Calculated properties

Au₄BaSr [Immm]
functional: DFT (LDA)
density of states within about 0.2 eV of the Fermi energy: 0.309 states/eV per atom

Au₂CuMo [P4mm]
functional: MS-PBEl
density of states within about 0.2 eV of the Fermi energy: 0.538 states/eV per atom

Co₄CuSc₅ [P4/mmm]
functional: WC
density of states within about 0.2 eV of the Fermi energy: 0.524 states/eV per atom

AlCo₂Fe [Fm3̄m], -1.5% uniaxial deformation along [111]
functional: DFT (PBEsol)
density of states within about 0.2 eV of the Fermi energy: 0.283 states/eV per atom
mean magnitude of the group velocity on the Fermi surface: 5.939 10⁵ m/s
spin polarisation near the Fermi level: 52.12 %
largest atomic spin magnetic moment: 2.717 Bohr magnetons
elastic strain energy: 3.040 meV/atom
longitudinal stress in uniaxial tension (+) or compression (−): -5.979 GPa
measured: CoFe0.5Al0.5 (Pm-3m): ordered moment = 2.68 μB (film, 10 nm, for Fe, 300 K, XMCD sum rules)

Co₂MoW₃ [Fmm2], constrained to the Nb₃MoCo₂ lattice
functional: MS1
density of states within about 0.2 eV of the Fermi energy: 0.951 states/eV per atom

PdPtTiY [F4̄3m], constrained to the YScPtPd lattice
functional: BLYP
density of states within about 0.2 eV of the Fermi energy: 1.342 states/eV per atom
mean magnitude of the group velocity on the Fermi surface: 2.623 10⁵ m/s

Ag₂Br₃Cl [Pm]
functional: HSE06+D3(BJ)
density of states within about 0.2 eV of the Fermi energy: 0.509 states/eV per atom

CaTi2N3 [Immm]
functional: r2SCAN+SOC
density of states within about 0.2 eV of the Fermi energy: 0.380 states/eV per atom